Simulation summary

H2 Hf1 S2 (C2/m) by LDA → Voigt–Reuss–Hill shear modulus 16.72 GPa, Young's modulus E in the Hill approximation 41.48 GPa, ν_H 0.241
CaMg2CdTe3Se (Immm) by GGA-PBEsol → Voigt–Reuss–Hill shear modulus 28.18 GPa, Young's modulus E in the Hill approximation 71.35 GPa, maximum zone-centre vibrational frequency of the computational cell 220.7 1/cm, ν_H 0.266, aggregate compressional wave velocity V_P 4.118 km s⁻¹, speed of sound (shear waves, polycrystal) 2.326 km s⁻¹
Au1 In1 Mg1 (F-43m) by MACE-MPA-0 (machine-learned potential) → Voigt–Reuss–Hill shear modulus 17.74 GPa, Young's modulus E in the Hill approximation 47.82 GPa, elastic stiffness constant C11 71.66 GPa, elastic stiffness constant C12 42.72 GPa, elastic stiffness constant C44 20.33 GPa, ν_H 0.348
P1 Pt1 S1 (P2_13) by PET-OMat-S (machine-learned potential) → Voigt–Reuss–Hill shear modulus 35.86 GPa, Young's modulus E in the Hill approximation 97.83 GPa, elastic stiffness constant C11 163.3 GPa, elastic stiffness constant C12 98.28 GPa, elastic stiffness constant C44 38.29 GPa, ν_H 0.364
Sc2ZrZn (P4/mmm) by SevenNet-l3i5 (machine-learned potential) → Voigt–Reuss–Hill shear modulus 22.91 GPa, Young's modulus E in the Hill approximation 61.34 GPa, elastic stiffness constant C11 94.33 GPa, elastic stiffness constant C12 42.43 GPa, elastic stiffness constant C13 53.57 GPa, elastic stiffness constant C33 83.03 GPa
ordered SrHf0.5Zr0.5O3 (P4/m) by SevenNet-0 (machine-learned potential) → Voigt–Reuss–Hill shear modulus 91.18 GPa, Young's modulus E in the Hill approximation 228.0 GPa, maximum zone-centre vibrational frequency of the computational cell 755.3 1/cm, ν_H 0.250, aggregate compressional wave velocity V_P 6.574 km s⁻¹, speed of sound (shear waves, polycrystal) 3.795 km s⁻¹
Ca3 Ga2 Pt4 (C2/m) by SevenNet-l3i5 (machine-learned potential) → Voigt–Reuss–Hill shear modulus 26.32 GPa, Young's modulus E in the Hill approximation 71.04 GPa, ν_H 0.349, aggregate compressional wave velocity V_P 3.561 km s⁻¹, speed of sound (shear waves, polycrystal) 1.714 km s⁻¹, θ_D from elastic constants 206.6 K
Al2 Cr3 Mo1 V6 (I4mm) by SevenNet-l3i5 (machine-learned potential) → Voigt–Reuss–Hill shear modulus 51.99 GPa, Young's modulus E in the Hill approximation 143.0 GPa, maximum zone-centre vibrational frequency of the computational cell 301.6 1/cm, excess enthalpy over a mechanical mixture of P4/mmm V3Cr2Al and P4/mmm V3Mo2Al 17.17 meV/atom, ν_H 0.375, aggregate compressional wave velocity V_P 6.448 km s⁻¹
ordered Sr1.5Ca0.5CuSb (P-4m2) by SevenNet-l3i5+D3(BJ) (machine-learned potential) → Voigt–Reuss–Hill shear modulus 13.18 GPa, Young's modulus E in the Hill approximation 35.82 GPa, maximum zone-centre vibrational frequency of the computational cell 157.9 1/cm, excess enthalpy over a mechanical mixture of Fm-3m Sr2CuSb and Fm-3m Ca2CuSb 10.69 meV/atom, ν_H 0.359, aggregate compressional wave velocity V_P 3.458 km s⁻¹
Ge1 O4 Zr1 (I4_1/amd) by SevenNet-l3i5+D3(BJ) (machine-learned potential) → Voigt–Reuss–Hill shear modulus 80.33 GPa, Young's modulus E in the Hill approximation 212.5 GPa, elastic stiffness constant C11 348.6 GPa, elastic stiffness constant C12 75.82 GPa, elastic stiffness constant C13 138.7 GPa, elastic stiffness constant C33 416.4 GPa
ordered KAlSe0.5S0.5Te (C2) by HSE06 → Voigt–Reuss–Hill shear modulus 10.71 GPa, Young's modulus E in the Hill approximation 28.15 GPa, ν_H 0.315, aggregate compressional wave velocity V_P 3.502 km s⁻¹, speed of sound (shear waves, polycrystal) 1.821 km s⁻¹, θ_D from elastic constants 191.0 K
Co3 Fe3 Ni2 (Fmmm) by GGA-PBEsol → Voigt–Reuss–Hill shear modulus 98.03 GPa, Young's modulus E in the Hill approximation 254.9 GPa, largest atomic spin magnetic moment 2.596 μB, ν_H 0.300, aggregate compressional wave velocity V_P 6.194 km s⁻¹, speed of sound (shear waves, polycrystal) 3.309 km s⁻¹
Al1 O3 Y1 (C2/m) by SevenNet-0 (machine-learned potential) → Voigt–Reuss–Hill shear modulus 54.24 GPa, Young's modulus E in the Hill approximation 141.8 GPa, maximum zone-centre vibrational frequency of the computational cell 756.9 1/cm, ν_H 0.307, aggregate compressional wave velocity V_P 6.793 km s⁻¹, speed of sound (shear waves, polycrystal) 3.587 km s⁻¹; vs experiment: Al1 O3 Y1 (Pnma): longitudinal speed of sound = 8.13 km/s (at room temperature, from the elastic moduli and density); Al1 O3 Y1 (perovskite structure, Pnma): transverse speed of sound = 4.57 km/s (polycrystal)
Na6OTe2 (P-3m1) by MACE-MPA-0 (machine-learned potential) → Voigt–Reuss–Hill shear modulus 16.73 GPa, Young's modulus E in the Hill approximation 41.45 GPa, elastic stiffness constant C11 49.31 GPa, elastic stiffness constant C12 13.07 GPa, elastic stiffness constant C13 17.47 GPa, elastic stiffness constant C33 43.01 GPa
Al1 B6 Fe6 Ga2 (C2/m) by MACE-MPA-0 (machine-learned potential) → Voigt–Reuss–Hill shear modulus 119.9 GPa, Young's modulus E in the Hill approximation 297.9 GPa, maximum zone-centre vibrational frequency of the computational cell 873.0 1/cm, excess enthalpy over a mechanical mixture of Cmmm Fe2AlB2 and Cmmm Fe2GaB2 4.916 meV/atom, ν_H 0.242, aggregate compressional wave velocity V_P 7.059 km s⁻¹
ordered HgSi0.25Ge0.75S (Cm) by PET-OMAD-S (machine-learned potential) → Voigt–Reuss–Hill shear modulus 12.14 GPa, Young's modulus E in the Hill approximation 31.32 GPa, maximum zone-centre vibrational frequency of the computational cell 342.8 1/cm, excess enthalpy over a mechanical mixture of Pmn21 HgGeS and Pmn21 HgSiS -0.844 meV/atom, ν_H 0.290, aggregate compressional wave velocity V_P 2.350 km s⁻¹
KAgCl3 (C2/c) by BEEF-vdW (remark: doubtful: it relaxed to a cell whose proportions differ from the given one's by over 8%) → Voigt–Reuss–Hill shear modulus 4.96 GPa, Young's modulus E in the Hill approximation 13.32 GPa, ν_H 0.343, aggregate compressional wave velocity V_P 2.781 km s⁻¹, speed of sound (shear waves, polycrystal) 1.360 km s⁻¹, θ_D from elastic constants 144.2 K
TaTiW2Mo2 (I4/mmm) by EAM (force field) → Voigt–Reuss–Hill shear modulus 103.8 GPa, Young's modulus E in the Hill approximation 271.2 GPa, maximum zone-centre vibrational frequency of the computational cell 284.8 1/cm, excess enthalpy over a mechanical mixture of P4/mmm TaW3Mo2 and P4/mmm TaTi3Mo2 68.14 meV/atom, ν_H 0.306, aggregate compressional wave velocity V_P 5.284 km s⁻¹
ZrTi2Pt9 (P-3m1) by EAM (force field) → Voigt–Reuss–Hill shear modulus 30.14 GPa, Young's modulus E in the Hill approximation 85.82 GPa, maximum zone-centre vibrational frequency of the computational cell 230.9 1/cm, excess enthalpy over a mechanical mixture of Pm-3m TiPt3 and Pm-3m ZrPt3 -2.601 meV/atom, ν_H 0.423, aggregate compressional wave velocity V_P 3.687 km s⁻¹
Cs2Bi2O5 (P1) by MACE-MPA-0 (machine-learned potential) → Voigt–Reuss–Hill shear modulus 8.96 GPa, Young's modulus E in the Hill approximation 23.04 GPa, ν_H 0.286
Si1 Te1 (Cmc2_1) by rVV10 → Voigt–Reuss–Hill shear modulus 17.22 GPa, Young's modulus E in the Hill approximation 43.40 GPa, ν_H 0.260
BaAgBiS3 (P21/m) by GGA-PBEsol → Voigt–Reuss–Hill shear modulus 24.82 GPa, Young's modulus E in the Hill approximation 63.48 GPa, ν_H 0.279, aggregate compressional wave velocity V_P 3.673 km s⁻¹, speed of sound (shear waves, polycrystal) 2.033 km s⁻¹
ordered Cd0.6Hg0.4S (Imm2) by PET-OMat-S (machine-learned potential) → Voigt–Reuss–Hill shear modulus 17.56 GPa, Young's modulus E in the Hill approximation 47.30 GPa, ν_H 0.347, aggregate compressional wave velocity V_P 3.647 km s⁻¹, speed of sound (shear waves, polycrystal) 1.765 km s⁻¹, θ_D from elastic constants 198.1 K
Ni2 S1 Se2 Sn1 (C2/m) by SevenNet-l3i5 (machine-learned potential) → Voigt–Reuss–Hill shear modulus 15.34 GPa, Young's modulus E in the Hill approximation 41.31 GPa, maximum zone-centre vibrational frequency of the computational cell 292.6 1/cm, excess enthalpy over a mechanical mixture of P-3m1 SnNi2Se3 and P-3m1 SnNi2S3 2.864 meV/atom, ν_H 0.347, aggregate compressional wave velocity V_P 3.293 km s⁻¹
ordered Sc2Hf0.5Ti0.5NbGe2 (I-42m) by MACE-MPA-0 (machine-learned potential) → Voigt–Reuss–Hill shear modulus 49.05 GPa, Young's modulus E in the Hill approximation 127.1 GPa, maximum zone-centre vibrational frequency of the computational cell 229.6 1/cm, excess enthalpy over a mechanical mixture of P-4m2 Sc2TiNbGe2 and P-4m2 Sc2HfNbGe2 8.608 meV/atom, ν_H 0.296, aggregate compressional wave velocity V_P 5.146 km s⁻¹
ordered CaAgAl0.5Ga2.5 (Amm2) by PET-MAD-S 1.6 (machine-learned potential) → Voigt–Reuss–Hill shear modulus 24.35 GPa, Young's modulus E in the Hill approximation 64.34 GPa, maximum zone-centre vibrational frequency of the computational cell 331.9 1/cm, excess enthalpy over a mechanical mixture of I4mm CaAgGa3 and I4mm CaAgAl3 19.39 meV/atom, ν_H 0.321, aggregate compressional wave velocity V_P 4.097 km s⁻¹
Au3 Cu2 (C2/m) by EAM (force field) → Voigt–Reuss–Hill shear modulus 33.85 GPa, Young's modulus E in the Hill approximation 96.46 GPa, ν_H 0.425, aggregate compressional wave velocity V_P 3.971 km s⁻¹, speed of sound (shear waves, polycrystal) 1.437 km s⁻¹, θ_D from elastic constants 199.1 K
Ir5 Ru1 Si4 Ta2 (I4/mmm) by MACE-MPA-0 (machine-learned potential) → Voigt–Reuss–Hill shear modulus 105.0 GPa, Young's modulus E in the Hill approximation 283.4 GPa, maximum zone-centre vibrational frequency of the computational cell 375.5 1/cm, excess enthalpy over a mechanical mixture of P4/mmm TaRu3Si2 and P4/mmm TaIr3Si2 -36.59 meV/atom, ν_H 0.350, aggregate compressional wave velocity V_P 5.453 km s⁻¹
In2 O6 Sn1 Sr1 (R-3) by MACE-MPA-0 (machine-learned potential) → Voigt–Reuss–Hill shear modulus 43.25 GPa, Young's modulus E in the Hill approximation 111.2 GPa, elastic stiffness constant C11 203.1 GPa, elastic stiffness constant C12 79.43 GPa, elastic stiffness constant C13 35.34 GPa, elastic stiffness constant C33 116.3 GPa
Cd1 Cu2 S1 Se3 Si1 (Cm) by PET-OMAD-S (machine-learned potential) → Voigt–Reuss–Hill shear modulus 24.25 GPa, Young's modulus E in the Hill approximation 65.23 GPa, ν_H 0.345, aggregate compressional wave velocity V_P 4.395 km s⁻¹, speed of sound (shear waves, polycrystal) 2.140 km s⁻¹, θ_D from elastic constants 259.3 K
Mn1 Ni3 Te4 (P-43m) by MACE-MPA-0 (machine-learned potential) (remark: not the ground state) → Voigt–Reuss–Hill shear modulus 19.59 GPa, Young's modulus E in the Hill approximation 48.71 GPa, elastic stiffness constant C11 50.80 GPa, elastic stiffness constant C12 21.96 GPa, elastic stiffness constant C44 24.06 GPa, maximum zone-centre vibrational frequency of the computational cell 231.4 1/cm
ordered In0.8Ga0.2As (R3m) by GGA-PBEsol → Voigt–Reuss–Hill shear modulus 27.89 GPa, Young's modulus E in the Hill approximation 72.01 GPa, elastic stiffness constant C11 98.86 GPa, elastic stiffness constant C12 38.77 GPa, elastic stiffness constant C13 32.94 GPa, elastic stiffness constant C33 109.4 GPa